{"formula": "HfSnMgN", "sg": "Cmcm", "xc": "r²SCAN+rVV10", "heat of formation [eV per atom]": -0.16}
{"formula": "C10H12N2O8S2", "sg": "P-1", "case": "-2% isotropic strain within the (001) plane", "xc": "DFT (LDA)", "calculated band gap E_g [eV]": 3.13}
{"formula": "Ag3 Co3 Ru2", "sg": "Pmm2", "xc": "PBEsol+DMFT", "calculated band gap E_g [eV]": 0.00}
{"formula": "La4PSe3", "sg": "I4/mmm", "xc": "DFT-PBEsol", "elastic constant C33 [GPa]": 191.3, "elastic constant C44 [GPa]": 22.70, "isotropic Poisson ratio (VRH)": 0.279, "polycrystalline longitudinal elastic wave velocity v_l [km s⁻¹]": 4.582, "shear sound speed (polycrystalline) [km s⁻¹]": 2.537, "θ_D^el [K]": 280.2}
{"formula": "Fe3Ge", "sg": "Pm-3m", "case": "-2% uniaxial strain along [001]", "xc": "DFT (LDA)", "μ_orb of the most magnetic element [μB]": 0.069, "E(ε) − E(0) [meV atom⁻¹]": 1.156, "uniaxial stress (tension positive) [GPa]": -1.427}
{"formula": "C2 Pb1 Si7", "sg": "Cm", "xc": "LAK", "remark": "doubtful: it includes the strain energy of another functional's geometry", "heat of formation [eV per atom]": 0.38}
{"formula": "Mo2 N5 Ti1 Zr2", "sg": "R3m", "xc": "DFT-r2SCAN", "heat of formation [eV per atom]": -1.26}
{"formula": "Br6 In1 Sc1", "sg": "Fm-3m", "xc": "DFT-r2SCAN", "remark": "doubtful", "orientationally averaged effective hole mass (harmonic average) [m₀]": 1.153}
{"formula": "Ba1 Fe2 O6 Sr1", "sg": "P4/mmm", "case": "[001], [100] shear strain component = +6.75%", "xc": "DFT-PBEsol", "DOS within ~0.2 eV of E_F [states/eV per atom]": 0.222, "largest on-site spin moment [μB]": 2.874, "E(ε) − E(0) [meV atom⁻¹]": 18.24, "shearing stress (τ) [GPa]": 7.559}
{"formula": "Ga2In5As2Sb5", "sg": "R3m", "case": "at 0.5 GPa", "xc": "DFT-r2SCAN", "mean atomic volume [Å^3/atom]": 31.2}
{"formula": "Ag1 Mn1 S2", "sg": "R3m", "xc": "DFT-HSE06", "remark": "doubtful: the result may owe much to the strain of another method's geometry", "net magnetization [μB per atom]": 0.50}
{"formula": "KTP-type RbTiPO5", "case": "under 5 GPa", "xc": "DD-r²SCANH", "calculated smallest direct gap [eV]": 6.072, "experiment": "RbTiPO5 (Pna21) at ambient pressure: optical gap = 3.22 eV (along c, polarized transmission)"}
{"formula": "thortveitite-type magnesium pyroarsenate", "xc": "PET-OMat-S (machine-learned potential)", "mean atomic volume [Å^3/atom]": 12.3, "experiment": "volume = 11.77 Å³/atom (diffraction)"}
{"formula": "AlB2-type BaGa2", "sg": "P6/mmm", "xc": "SOGGA11", "bulk modulus [GPa]": 31}
{"formula": "InSb2Se4", "sg": "Cm", "case": "Cm order", "xc": "r²SCAN+D3(BJ)", "calculated band gap E_g [eV]": 0.00}
{"formula": "Ag2 Cu1 Ni1 O4", "sg": "P2/m", "case": "-0.5% isotropic strain within the (001) plane", "xc": "DFT-r2SCAN", "net magnetization [μB per atom]": 0.33}